First-principles data

According to r2SCAN+rVV10, the (001) surface of NiB [Cmcm] (6.0 Å film) (remark: doubtful: it includes the strain energy of another functional's geometry) has a surface energy σ of 3.01 J/m2.
At the LDA level, a (010)-oriented Ta2NbCN2 surface [Amm2] (9.1 Å thick film) shows a surface energy σ of 3.81 J/m2.
At the GGA-PBE level, MgSnN2 [P3m1] shows a lattice parameter along the a axis of 3.454 angstrom, a cell length c of 5.598 angstrom, a density of 4.911 g cm⁻³, a mean nearest-neighbour distance of 2.065 angstrom and a mean nearest-neighbor distance d_NN(Sn) of 2.011 angstrom.
According to HSE06+D4, the (11-20) surface of CuInPI [R3m] (18.6 Å film) has a computed VBM–CBM gap of 1.79 eV.
According to GGA-PBEsol, Mg4Zn3CdTe8 [R3m] has an electron band mass of 0.11 m0.
According to r²SCAN, the (010) surface of TiGeO4 [Cmmm] (9.6 Å film) has an electron affinity χ of 6.58 eV.
At the PET-OMat-S (machine-learned potential) level, TaNbN2 [Imm2] shows a lowest ω_opt(Γ) (< 0 if imaginary) of 220.6 1/cm.
According to HSE06@PBE, the (100) surface of HfO2 [P42/nmc] (7.1 Å film) has a computed direct band gap of 5.592 eV. Experiment gives bulk HfO2 (monoclinic, P21/c) a smallest direct gap of 5.61 eV (powder, 300 K, diffuse reflectance).
At the PBE+D3(BJ) level, a two-dimensional crystal of Mn2FeO6 [Cmce] (1L nanosheet) (remark: not the ground state) shows an E_vac − E_F of 7.25 eV.
At the PBE+D3(BJ) level, Bi2Sb2STe2Se3 [Pm] (remark: doubtful: the gap is so narrow that the bands may be inverted) shows a hole conductivity effective mass (directional harmonic mean) of 0.150 m0.
At the GGA-PBE level, Rb4PbCl6 [R-3c] shows a cell volume per atom of 35.6 Å³ per atom.
According to GGA-PBEsol, a neutral Sc vacancy (V_Sc) in YSc2N3 [P-3m1] (24-atom host supercell) has a D(E) averaged from about 0.4 eV below to about 0.4 eV above E_F of 0.357 states/eV per atom.
According to r²SCAN, a neutral F vacancy (V_F) in RbAgF3 [Pm-3m] (35 atoms per supercell, pure elements as reference) has an E_f of 2.19 eV.
At the GGA-PBE level, a (010)-oriented HfTiSi2 surface [Pmn2_1] (6.6 Å thick film) shows an E_vac − E_F of 2.91 eV.
According to r²SCAN, P substituting for O (P_O) in calcite-type AlBO3 (with 4.17% phosphorus) has a lattice parameter along the a axis of 4.543 angstrom, a cell length c of 13.99 angstrom, an avg. dopant–NN distance of 1.786 angstrom and a change in cell volume per atom of 5.337 %.
According to GGA-PBEsol, AlN [Fm-3m] has a cell volume per atom of 8.3 Å³ per atom. Measurements on AlN (P63mc) find a volume of 10.43 Å³/atom (diffraction).
According to PBE+D3(BJ), S substituting for Se (next to 2 Hf and 1 Sn) in HfSnSe4 [P2/m] (1 in 16) has a D(E) averaged from about 0.4 eV below to about 0.4 eV above E_F of 0.216 states/eV per atom.
At the PET-OMat-S (machine-learned potential) level, CdZnSeS [I2_12_12_1] shows a formation energy from the elements of -0.68 eV per atom.
According to PET-OMAD-S+D3(BJ) (machine-learned potential), a (001)-oriented TaVO5 surface [P2_1/m] (12.4 Å thick film) has a surface energy σ of 0.93 J/m2.
At the GGA-PBEsol level, a neutral Co vacancy (V_Co) in Mn2CoCuSb2 [R3m] (24-atom host supercell) shows a D(E) averaged from about 0.4 eV below to about 0.4 eV above E_F of 0.400 states/eV per atom, a spin polarisation of the electronic states near the Fermi level of 31.99 %, a net μ_spin per cell of 33 μ_B and a maximum local spin moment of 3.894 μ_B.
At the GGA-PBE level, the (010) surface of CrVP2 [Imm2] (9.4 Å film) (remark: doubtful) shows a D(E) averaged from about 0.2 eV below to about 0.2 eV above E_F of 0.825 states/eV per atom.
At the LDA level, a two-dimensional crystal of FeS [P4/nmm] (1L nanosheet) shows a D(E) averaged from about 0.2 eV below to about 0.2 eV above E_F of 0.519 states/eV per atom.
At the GGA-PBE level, Fe on a lattice site (Fe_Ag) in fcc Ag (with 12.5% iron) shows a net μ_spin per cell of 3.131 μ_B and a maximum local spin moment of 3.123 μ_B.
According to GGA-PBE, the (110) surface of TiCu [P4/mmm] (5.6 Å film) (remark: doubtful: it includes the strain energy of another functional's geometry) has a surface energy σ of 1.62 J/m2.